Calculated properties

When a neutral vacancy on the Bi sublattice (V_Bi) in In2Bi (P6_3/mmc) (36-atom supercell) is calculated with RPBE, the density of states within about 0.4 eV of the Fermi level is 0.467 states/eV per atom.
When a MnP-type NiGe(100) slab (5.4 Å thick film) is calculated with r2SCAN, the work function is 4.61 eV.
We ran PET-OMat-S+D3(BJ) (machine-learned potential) on Bi2SSeTe (R3m) and found that its lowest optical phonon at the zone centre (negative if imaginary) is 39.76 cm⁻¹.
We ran PBEsol on a Ga2PSb(11-20) slab (P3m1) (4.1 Å thick film) and found that its ionization energy is 5.39 eV.
We ran PBEsol on a Ni3Al4(001) slab (C2/m) (12.4 Å thick film) and found that its calculated band gap is 0.00 eV.
When hexagonal WO3 (P6/mmm) is calculated with r²SCAN+rVV10, the volume is 14.9 Å³/atom. When WO3 (P6/mmm) is measured, the volume is 14.99 Å³/atom (diffraction).
When a thortveitite-type Mg2As2O7(110) slab (10.3 Å thick film) is calculated with r2SCAN (remark: doubtful: the cells may differ in a second way, such as a distortion that only some of them made, so their differences needn't come from the stated change), the calculated band gap is 3.78 eV.
We ran PBE on an As substitutional on Ge (As_Ge) (site 2 of 2) in SnSi4C3Ge2 (Cm) (on 1 of 6 sublattice sites) and found that its lattice constant a is 6.068 Å, its lattice constant b is 3.503 Å, its lattice constant c is 14.94 Å, its mean distance from the doped site to its 4 nearest neighbours is 2.348 Å and its change in volume per atom is 0.118 %.
When a sheet of Ge4TeSe3 is calculated with PBE, the energy of mixing from GeSe and GeTe as such sheets is 9.362 meV/atom.
We ran PBEsol on a Ni substitutional on Cu (Ni_Cu) in 3R-CuInO2 (on 1 of 7 sublattice sites) and found that its calculated gap between filled and empty levels is 0.000 eV.
We ran LAK on Ti3AlN (Pm-3m) and found that its density of states within about 0.4 eV of the Fermi level is 0.895 states/eV per atom.
When MoGeSi (I4mm) is calculated with PBEsol, the energy of formation is -0.40 eV/atom.
When Si3C (R3m) is calculated with WC, the volume is 14.5 Å³/atom.
When CaF2 (Fm-3m) is calculated with PBE, the lattice constant a is 5.515 Å. Measurements on CaF2 (Fm-3m) find a = 5.45 Å.
We ran PBEsol on a neutral vacancy on the Sb sublattice (V_Sb) (site 4 of 6) in GaAl5Sb6 (P3m1) (48-atom supercell, referenced to the pure elements) (remark: doubtful: it includes the strain energy of another functional's geometry) and found that its defect formation energy is 2.53 eV.
We ran PBE+D3(BJ) on the (010) surface of InGa2Al2As5 (Cm) (4.1 Å film) and found that its ionization energy is 5.35 eV.
We ran SevenNet-l3i5 (machine-learned potential) on the (001) surface of NiSn (Pnma) (8.7 Å film) and found that its surface energy is 0.84 J/m2.
We ran r²SCAN+D3(BJ) on an atomically thin sheet of Al2PCl (Pmn2_1) (1 monolayer) (remark: doubtful: it includes the strain energy of another functional's geometry) and found that its energy of formation is -0.67 eV/atom.
We ran MACE-MPA-0 (machine-learned potential) on a neutral Si-on-Zn antisite defect (Si_Zn) in Co3ZnSi5 (P3m1) (36-atom supercell, referenced to the pure elements) and found that its defect formation energy is -1.08 eV.
We ran WC on an InLiO(110) slab (P4/mmm) (10.4 Å thick film) and found that its calculated band gap is 0.00 eV.
When a Ge4Si3C(11-20) slab (R3m) (9.4 Å thick film) is calculated with r2SCAN, the density of states within about 0.2 eV of the Fermi level is 0.188 states/eV per atom.
When a (010) slab of Sc2In3AlN6 (~10 Å thick, indexed on the ordered crystal's axes, outermost N replaced by P) is calculated with HSE03 (remark: doubtful), the work function is 4.55 eV.
We ran LDA on a CdSiNSb(11-20) slab (P3m1) (9.8 Å thick film) and found that its calculated smallest direct gap is 0.733 eV.
We ran MACE-MPA-0 (machine-learned potential) on a neutral vacancy on the Te sublattice (V_Te) (next to 4 Te and 2 Zr) in a sheet of ZrTe5 (36-atom supercell, Zr-rich conditions) and found that its defect formation energy is 0.60 eV.
We ran PBEsol on a Si substitutional on Ge (Si_Ge) (site 6 of 6) in Ge3C (P3m1) (on 1 of 24 sublattice sites) (remark: doubtful) and found that its density of states within about 0.4 eV of the Fermi level is 0.174 states/eV per atom.
When SnSi3O8 (Immm) is calculated with PBEsol, the calculated band gap is 3.23 eV.
When a neutral vacancy on the Al sublattice (V_Al) in CoAl2O4 (Fd-3m) (28-atom supercell) is calculated with PBEsol, the mean outward shift of the defect site's first shell of neighbours is 0.184 Å and the largest shift of a host atom is 0.221 Å.
When an In3Al2P4Sb(010) slab (Cm) (4.1 Å thick film) is calculated with PBEsol, the electron affinity is 3.88 eV.
We ran MACE-MPA-0 (machine-learned potential) on Sr2PbHfO6 (Fm-3m) and found that its bulk modulus is 144 GPa.
We ran PBE on a ferroelectric LiNbO3(11-20) slab (5.2 Å thick film) and found that its mean distance to the nearest neighbour is 1.880 Å, its distance between the film's outermost nuclei is 4.437 Å and its shortest distance between two atoms is 1.777 Å.
When a neutral N self-interstitial (N_i) in Hf2N2O (I4/mmm) (25-atom supercell, referenced to the pure elements) is calculated with PBEsol, the defect formation energy is 2.68 eV.
When Nb2WMo2 (C2/m) is calculated with PET-MAD-S 1.6 (machine-learned potential), the volume is 16.7 Å³/atom.